Calculated properties

zirconium titanate in I4̄m2, tetragonal by SCAN -> V/N 13 Å³/atom
AuAlO₂ in R3̄m, rhombohedral by PBE -> V/N 11 Å³/atom
InAgO in P4/mmm by PBE -> V/N 18 Å³/atom
layered perovskite strontium orthotitanate, uniaxially strained by +2% along [100] by PET-OMat-S (machine-learned potential) -> V/N 14 Å³/atom; vs experimental value: unstrained Sr2TiO4 (I4/mmm): volume 13.58 Å³/atom (diffraction)
tetragonal strontium carbide in I4/mmm, tetragonal, uniaxially strained by +3% along [110] by PBEsol+D4 -> V/N 19 Å³/atom; vs experimental value: unstrained SrC2 (I4/mmm): volume 19.09 Å³/atom (diffraction)
CdZn₃Te₄ in Amm2, orthorhombic by bond-order (force field) -> V/N 29 Å³/atom
MgLu2O4 in I4/mmm, at 1.5 GPa by MACE-MPA-0+D3(BJ) (machine-learned potential) -> V/N 11 Å³/atom
TiVC₂ in R3̄m, rhombohedral by PET-OMAD-S (machine-learned potential) -> V/N 9 Å³/atom